Computed values

vdW-DF2 predicts that InScYN$_3$ [P3m1] has an incompressibility of 142 GPa. SCAN gives rhombohedral double perovskite BiBa$_2$SbO$_6$ ((10$\bar{1}$0)-plane biaxial strain: -0.8%) a calculated minimum vertical band gap of 3.078 eV. PET-MAD-S 1.6 (machine-learned potential) gives PtRu$_9$ [P$\bar{6}$m2] a Voigt–Reuss–Hill shear modulus of 140.7 GPa, a VRH Young's modulus of 358.7 GPa, an elastic stiffness coefficient c$_{11}$ of 466.4 GPa, an elastic stiffness coefficient c$_{12}$ of 173.6 GPa, an elastic stiffness coefficient c$_{13}$ of 146.1 GPa and an elastic stiffness coefficient c$_{33}$ of 527.0 GPa. DFT-PBE predicts that wurtzite AlSb [P63mc] has a directionally averaged hole effective mass (harmonic mean) of 0.198 m_e, a Voigt–Reuss–Hill shear modulus of 28.48 GPa, a VRH Young's modulus of 71.69 GPa, an elastic stiffness coefficient c$_{11}$ of 91.44 GPa and an elastic stiffness coefficient c$_{12}$ of 32.82 GPa. Experimentally, AlSb (F-43m) has a hole mass of 0.4 m_e (mean value) and a shear modulus of 31.9 GPa. Experimentally, AlSb (zincblende, F-43m) has a Young's modulus of 79.4 GPa (isotropic polycrystal average). DFT-PBE gives TiSnPb$_2$O$_6$ [P4/mmm] (remark: doubtful: it includes the strain energy of another functional's geometry) a formation energy per atom of -1.78 eV atom⁻¹. HSE06@PBE gives a sheet of GeSb2Se2Te2 (+2% uniaxial strain in its plane, at right angles to a shortest lattice vector) a calculated electronic band gap of 0.74 eV. PW91 predicts that fcc cobalt (uniaxially strained by -1.5% along [110], zero transverse strain) has a DOS near E$_F$ (about ±0.2 eV) of 1.114 states/eV per atom, a Fermi-surface average of v$_F$ of 3.818 10⁵ m/s, a spin polarisation near the Fermi level of -73.15 % and a highest spin moment of any atom of 1.663 μB. In the lab, Co (cubic close-packed (fcc), nanocrystalline, Fm-3m) shows an ordered moment of 1.8 μB (film, 21.6 nm, for Co, 300 K, SQUID magnetometry). DFT-PBE gives WMoS4 [P-6m2] (+3% uniaxial strain along [11-20], other dimensions held) a calculated electronic band gap of 0.70 eV. Experimentally, unstrained WMoS4 (alloy, P63/mmc) has a band gap of 1.4 eV (photoluminescence at ambient conditions). PBE+D3(BJ) gives GaVS2Se2 [P-4m2] a unit-cell parameter a of 3.527 Å, a c-axis length of 11.39 Å, a ρ of 4.017 g/cm^3, a nearest-neighbor distance averaged over all atoms of 2.306 Å, a minimum first-shell distance around Ga of 2.403 Å and a d$_{max}$ from Ga to its first coordination shell of 2.403 Å. DFT-PBE predicts that CaSr$_2$O$_3$ [P$\bar{3}$m1] ((0001)-plane biaxial strain: -2.4%) has a volume per atom of 15.9 Å3/atom. DFT-PBE predicts that zirconium diarsenide [Pnma] (cell parameters taken from ZrP$_2$) has a calculated electronic band gap of 0.00 eV. DFT-PBE predicts that W2CoPtP2 [Pmn21] (-1% biaxial strain in the (001) plane) has a volume per atom of 13.4 Å3/atom. DFT-PBE predicts that Al$_8$Ni$_8$Ir$_7$Zr$_6$ [Fm$\bar{3}$m] has a volume per atom of 15.2 Å3/atom. PBE+D3(BJ) gives stishovite (silicon dioxide) [P4$_2$/mnm] (remark: doubtful: it includes the strain energy of another functional's geometry) a formation energy per atom of -2.69 eV atom⁻¹. As measured, it has a formation enthalpy of -874.4 kJ/mol (stishovite, 298 K). GFN1-xTB (tight binding) gives SnGe [Imm2] (-1% uniaxial strain along [010]) an E(ε) − E(0) of 0.522 meV atom⁻¹ and an applied uniaxial stress (σ > 0 for tension) of -0.559 GPa. PET-OMat-S (machine-learned potential) predicts that an ultrathin sheet of tungsten disulphide (uniaxial ΔL/L$_0$ = +3.2% along the in-plane direction orthogonal to a shortest lattice vector) has a lowest ω$_{opt}$(Γ) (< 0 if imaginary) of 279.0 cm^-1. rev-vdW-DF2 predicts that ScInAsCl [R3m] (cell parameters taken from InGaAsCl) has a calculated minimum vertical band gap of 0.543 eV. PBEsol0 gives ordered Cd$_{0.5}$Zn$_{0.5}$O [R3m] ((0001)-plane biaxial strain: +2%, cell clamped out of plane) a calculated minimum vertical band gap of 1.915 eV. LDA (VWN) predicts that ordered CsCaCl$_{2.5}$Br$_{0.5}$ [Cmmm] has an average electron effective mass of 0.36 m_e. DFT (LDA) predicts that Hf2Nb2CrN5 [I4/mmm] (-1.2% biaxial strain in the (001) plane) has a DOS near E$_F$ (about ±0.2 eV) of 0.438 states/eV per atom, a spin polarisation near the Fermi level of 13.40 % and a highest spin moment of any atom of 2.076 μB. DFT (LDA) gives NiSi2 [Fm-3m] (+3% uniaxial strain along [001], other dimensions held) a lowest ω$_{opt}$(Γ) (< 0 if imaginary) of 293.7 cm^-1. rev-vdW-DF2 predicts that MoTiS$_4$ [P$\bar{6}$m2] (remark: doubtful: it includes the strain energy of another functional's geometry) has a formation energy per atom of -1.16 eV atom⁻¹. PBE+SOC predicts that cubic titanium monocarbide has a ν$_{VRH}$ of 0.213, a longitudinal sound speed in the polycrystalline material of 10.01 km s⁻¹, a transverse wave speed c$_T$ in a polycrystalline solid of 6.047 km s⁻¹ and a Debye temperature from elastic wave velocities of 918.8 K. When it is measured, the Poisson's ratio is 0.19, the longitudinal speed of sound is 10.09 km/s (ceramic, 96% dense, pulse-echo ultrasonic), the transverse speed of sound is 6.1 km/s (ceramic, 96% dense, pulse-echo ultrasonic) and the Debye temperature is 845 K (calorimetric, per gram-atom basis, average or preferred value, low-temperature heat capacity). optB88-vdW predicts that wurtzite cadmium selenide has a lowest ω$_{opt}$(Γ) (< 0 if imaginary) of 33.10 cm^-1. DFT-PBE predicts that Zn6GaAl3O12 [Cm] has a volume per atom of 11.0 Å3/atom. DFT-PBE predicts that LiBSe2 [P3m1] (+3% biaxial strain in the (0001) plane) (remark: without LO-TO splitting) has a maximum zone-center phonon frequency (no LO-TO splitting) of 742 cm^-1. DFT-PBEsol predicts that Cu$_2$PF [R$\bar{3}$m] has a DOS near E$_F$ (about ±0.2 eV) of 0.325 states/eV per atom and a Fermi-surface average of v$_F$ of 5.807 10⁵ m/s. SevenNet-l3i5 (machine-learned potential) gives WGeSi [Cmmm] ((001)-plane biaxial strain: -2.4%) a volume per atom of 14.1 Å3/atom. DFT-PBEsol gives Al$_2$ScYO$_6$ [P2$_1$/c] (under 2.5 GPa pressure) an average electron effective mass of 0.47 m_e. DFT-PBE gives CuNi$_2$Co [C2/m] ((001)-plane biaxial strain: -2%) a magnetization M of 0.68 μB/atom. DFT-PBEsol predicts that HfGe$_2$SiO$_8$ [P2/m] has an average electron effective mass of 0.38 m_e. SevenNet-l3i5 (machine-learned potential) gives perovskite PdCaH$_3$ a volume per atom of 10.4 Å3/atom.